Computed values

r2SCAN predicts that AgTlI2 (space group I4/mcm) has a volume of 34 Å³/atom. In the lab, it shows a volume of 33.30 Å³/atom (diffraction).
HSE06 gives YMgLa2 (space group Fm-3m) a volume of 34 Å³/atom.
r2SCAN gives CaAg2In (space group P4/mmm) a volume of 22 Å³/atom.
SevenNet-l3i5 (machine-learned potential) predicts that SrPtAuIn (space group R3m) has a volume of 25 Å³/atom.
r²SCAN+rVV10 predicts that HfSnPt2Se8 (space group P2/m) has a volume of 24 Å³/atom.
PBEsol+U predicts that cuprite Cu2O (+1% (110) biaxial strain) has a volume of 12 Å³/atom. When unstrained Cu2O (Pn-3m) is measured, the volume is 12.97 Å³/atom (diffraction).
LDA+U predicts that NaFeO6Br (space group P312) has a volume of 11 Å³/atom.
r2SCAN predicts that Sr3CuAg2As3 (space group R32) (-2% (10-10) biaxial strain) has a volume of 24 Å³/atom.
r²SCAN+D3(BJ) predicts that SiSe2 (space group Pa-3) has a volume of 19 Å³/atom. Experimentally, SiSe2 (Ibam) has a volume of 28.28 Å³/atom (diffraction).
SevenNet-0 (machine-learned potential) predicts that SrLuAgSe3 (space group Cmcm) has a volume of 25 Å³/atom.
r2SCAN predicts that CdCuOS (space group P4/nmm) has a volume of 16 Å³/atom.
r²SCAN+SOC gives AgCu5 (space group P4/mmm) (uniaxially strained by -0.75% along [110]) a volume of 12 Å³/atom.